We ran DFT-r2SCAN on CaCuO2 (space group Cmmm, #65) and found that its V/N is 11.6 Å3/atom.
When InN (space group F-43m) (-1.6% biaxial strain in the (001) plane) is calculated with PET-OMat-S+D3(BJ) (machine-learned potential), the V/N is 15.6 Å3/atom. Measurements on unstrained InN (P63mc) find a volume of 15.39 Å³/atom (diffraction).
When ordered In0.5Ga0.5Se0.5Te0.5 (space group P3m1, #156) is calculated with r²SCAN+D3(BJ), the V/N is 30.1 Å3/atom.
When AgF (space group P63/mmc, #194) is calculated with TPSS, the DOS within ~0.2 eV of EF is 0.359 states/eV per atom and the Fermi velocity averaged over the Fermi surface is 1.179 10⁵ m/s.
When TiCo2Ni (space group Cmmm, #65) is calculated with MACE-MPA-0 (machine-learned potential), the highest phonon frequency at q = 0 for the cell used in the calculation is 290.4 cm⁻¹.
When Na2LaBiSe4 (space group P2/m) is calculated with PET-OMat-S (machine-learned potential), the bulk elastic modulus is 34 GPa.
When NbNiGe (space group P4/nmm) is calculated with DFT-PBEsol, the lowest zone-center optical phonon frequency (negative if imaginary) is 106.2 cm⁻¹, the phonon-induced electrical resistivity parallel to the basal plane at 300 K is 47.88 μΩ-cm, the e-ph resistivity at 300 K (I ∥ c) is 18.08 μΩ-cm, the electron-phonon coupling constant λ is 0.337 and the electron MFP at 300 K is 4.247 nm.
When ordered SnS0.25Se0.5Te0.25 (space group P4/mmm, #123) is calculated with BEEF-vdW, the V/N is 29.5 Å3/atom.
We ran DFT-PBEsol on Mn5Si (space group Cmmm) (at 6 GPa) and found that its net magnetic moment μ is 0.48 μB/atom.
We ran MACE-MPA-0+D3(BJ) (machine-learned potential) on CsZn4P2As (space group P4/mmm) and found that its C44 is 18.53 GPa, its Poisson's ratio (Hill) is 0.281, its isotropic aggregate VP is 3.564 km s⁻¹, its shear sound speed (polycrystalline) is 1.966 km s⁻¹ and its ΘD (elastic) is 234.2 K.
We ran DFT-r2SCAN on In2AlGaTe4 (space group P1) and found that its shear modulus (VRH average) is 12.91 GPa, its E_VRH is 31.47 GPa, its Poisson's ratio (Hill) is 0.219, its isotropic aggregate VP is 2.599 km s⁻¹ and its shear sound speed (polycrystalline) is 1.559 km s⁻¹.
When TiMoRu3Ni3 (space group P4mm, #99) is calculated with rVV10, the DOS within ~0.2 eV of EF is 0.841 states/eV per atom.